Computed values

At the rev-vdW-DF2 level, C15 ScIr2 shows a ΔH_f of -0.74 eV per atom. As measured, it has a formation enthalpy of -199 kJ/mol (by direct synthesis calorimetry). According to vdW-DF2, Pd3P2S8 (P-3m1, no. 164) has a ΔH_f of -0.31 eV per atom. According to rVV10, CeRu4P12 (Im-3, no. 204) has a ΔH_f of -0.63 eV per atom. At the rVV10 level, BaSO4 (Pnma) shows a ΔH_f of -2.35 eV per atom. Experiment gives it a formation enthalpy of -1473 kJ/mol, or -2.544 eV/atom (barite, 298 K). At the PBE level, WOF4 (P-1) (remark: it relaxed far from the starting structure) shows a ΔH_f of -2.60 eV per atom. As measured, WOF4 (monoclinic, C2/m) has a formation enthalpy of -1445 kJ/mol. According to vdW-DF2, InBr (Cmcm, no. 63) has a ΔH_f of -0.91 eV per atom. Experiment gives InBr (Cmcm) a formation enthalpy of -41.9 kcal/mol, or -0.908 eV/atom (298 K). According to HSE06, pyrochlore Sn2Ta2O7 has a ΔH_f of -2.21 eV per atom. According to rev-vdW-DF2, cubic CsPbCl3 (Pm-3m, no. 221) has a ΔH_f of -1.67 eV per atom. According to rVV10, ZnWO4 (P2/c) has a ΔH_f of -2.12 eV per atom. Experiment gives it a formation enthalpy of -1231 kJ/mol (298 K, Kubaschewski's thermochemical tables). At the MACE-MPA-0 (a learned potential that was trained on PBE), at its own relaxed structure and not DFT's level, Ca(OH)2 (P-3m1) shows a ΔH_f of -1.85 eV per atom. As measured, Ca(OH)2 (P-3m1) has a formation enthalpy of -2.042 eV/atom (CdI2 type, 298 K). According to SCAN, xenotime TbPO4 has a ΔH_f of -3.33 eV per atom. When it is measured, the formation enthalpy is -1969 kJ/mol (powder, 298.15 K, oxide-melt solution calorimetry). At the HSEsol level, CsVO3 (Pbcm) shows a ΔH_f of -2.46 eV per atom. According to revTPSS, rock-salt BaSe (Fm-3m) has a ΔH_f of -2.19 eV per atom. Experimentally, it has a formation enthalpy of -89 kcal/mol (298.15 K). At the PBEsol level, ZrSi2 (Cmcm) shows a ΔH_f of -0.76 eV per atom. As measured, it has a formation enthalpy of -0.549 eV/atom (C49, 298 K). According to MS2, Ni3Si (Pm-3m, no. 221) has a ΔH_f of -0.39 eV per atom. As measured, it has a formation enthalpy of -149.1 kJ/mol, or -0.3863 eV/atom (298 K). According to r²SCAN, LiN3 (C2/m, no. 12) has a ΔH_f of -0.16 eV per atom. In experiments on it, the formation enthalpy is 10.8 kJ/mol (298 K).